hybrid DFT (HSE06) run on Sn₂Pd₂Sr (space group P1̄, #2) finished: computed band gap = 0.00 eV
hybrid DFT (HSE06) run on Sc3NiAl5 (space group P-62m), on the lattice of La3NiAl5 finished: computed band gap = 0.00 eV
HISS run on CClN (space group Pmmn, #59), at 3 GPa finished: computed smallest direct gap = 7.952 eV
PET-OMAD-S (machine-learned potential) run on half-Heusler PtScSb (space group F4̄3m, #216) finished: volume = 21.0 Å³ per atom
MACE-MPA-0 (machine-learned potential) run on Ta₄Ti₄SiGe₃ (space group Amm2, #38), -2.4% biaxial strain in the (100) plane finished: volume = 16.5 Å³ per atom
DFT (PBEsol) run on PdW₈ (space group I4/mmm, #139) finished: density = 18.58 g/cm³, mean distance to the nearest neighbour = 2.699 Å, lattice constant a = 9.412 Å, lattice constant c = 3.183 Å, mean distance from the W site to its first shell of neighbours = 2.840 Å
hybrid DFT (HSE06) run on GeTiO₄ (space group C222₁, #20), on the lattice of GeSiO4 finished: computed band gap = 5.83 eV
MN15-L run on Li₆KAsO₆ (space group R3̄m, #166) finished: electron effective mass = 0.47 electron masses
DFT (r2SCAN) run on AlBNAs (space group R3m), -3% biaxial strain in the (11-20) plane finished: lattice constant c = 15.77 Å, density = 4.460 g/cm³, mean distance to the nearest neighbour = 1.763 Å, shortest distance from Al to its first shell of neighbours = 1.907 Å, longest distance from Al to its first shell of neighbours = 1.933 Å, strain normal to the (11-20) plane = 1.203 %
hybrid DFT (HSE06) run on Ga₂In₃MgO₈ (space group Imm2, #44) finished: computed band gap = 0.00 eV
DFT (r2SCAN) run on Hg₂AgI₅ (space group P1, #1) finished: formation energy = -0.47 eV per atom
DFT (PBEsol) run on BiGa₂As (space group P4̄m2, #115) finished: volume = 27.0 Å³ per atom
DFT (r2SCAN) run on NiTiSi (space group P6₃mc, #186) finished: formation energy = -0.83 eV per atom
DFT (PBEsol) run on Bi₂CuRuO₆ (space group R3, #146) (remark: not the ground state) finished: elastic constant C13 = 41.80 GPa, elastic constant C33 = 45.43 GPa, elastic constant C44 = 32.67 GPa, largest spin moment on one atom = 0.646 μB, Poisson's ratio (Hill average) = 0.339, longitudinal speed of sound in a polycrystal = 3.524 km/s
r2SCAN+D4 run on K₂HOCl (space group P2₁/m, #11) finished: volume = 20.7 Å³ per atom
PET-MAD-S 1.6 (machine-learned potential) run on Ti2PtPdGa2 (space group P-6m2), at 16 GPa (remark: without LO-TO splitting) finished: highest zone-center phonon = 338 cm⁻¹
MACE-MPA-0 (machine-learned potential) run on GaAg₂BiS₄ (space group I4̄, #82) finished: formation energy = -0.33 eV per atom
rVV10 run on Sb₂SnSe₅ (space group P1, #1), -2.4% biaxial strain in the (001) plane, other dimensions held finished: energy relative to the unstrained cell = 4.269 meV/atom, mean in-plane stress, positive in tension = -0.921 GPa
DFT (PBEsol) run on InGaN2 (space group I-42d) finished: volume = 13.2 Å³ per atom
hybrid DFT (HSE06) run on Bi₂CuLa (space group P4/nmm, #129) finished: lowest optical phonon at the zone centre (negative if imaginary) = 30.68 cm⁻¹
LAK run on In₂AgNiPd (space group P3m1, #156) finished: formation energy = -0.17 eV per atom
DFT (PBEsol) run on Ru₂ZrSi₂ (space group I4/mmm, #139), on the lattice of ZrNi2Si2 finished: resistivity times mean free path, ρλ (along c) = 6.130 10⁻¹⁶ Ω m²
DFT (PBEsol) run on Al₂SrO₄ (space group Ama2, #40) finished: volume = 13.7 Å³ per atom; vs experiment: Al2SrO4 (P21): volume = 13.71 Å³/atom (diffraction)
HSE06+D3 run on BTeF (space group Amm2) finished: computed band gap = 2.14 eV
DFT (PBEsol) run on ZnPtIrTa (space group I4̄m2, #119) (remark: without LO-TO splitting) finished: highest zone-center phonon = 201 cm⁻¹
PET-MAD-S 1.6 (machine-learned potential) run on Sn₃Si₄ (space group R3̄m, #166) finished: volume = 26.2 Å³ per atom
r2SCAN+rVV10 run on Pb₂TeBr₂ (space group R3̄m, #166) finished: hole mass (harmonic mean over directions) = 0.709 m_e
TM run on GaIn₅S₈ (space group I4̄, #82), at 8 GPa (remark: doubtful: it relaxed to a cell whose proportions differ from the given one's by over 8%) finished: volume = 18.1 Å³ per atom
DFT (PBEsol) run on TaMoNiAl (space group F-43m) finished: formation energy = -0.15 eV per atom
DFT (PBEsol) run on Al₂CuAsSe₂ (space group I4̄m2, #119) (remark: doubtful: two programs disagree under PBEsol) finished: mean lattice thermal conductivity at 300 K = 9.377 W/(m K), mean lattice thermal conductivity at 300 K with a single isotope of each element = 9.548 W/(m K)
DFT (PBEsol) run on PtPdTa₁₀ (space group C2/m, #12) finished: transverse speed of sound in a polycrystal = 2.068 km/s, elastic Debye temperature = 268.9 K
DFT (r2SCAN) run on LuCN₂F (space group Cmcm, #63) finished: bulk modulus = 100 GPa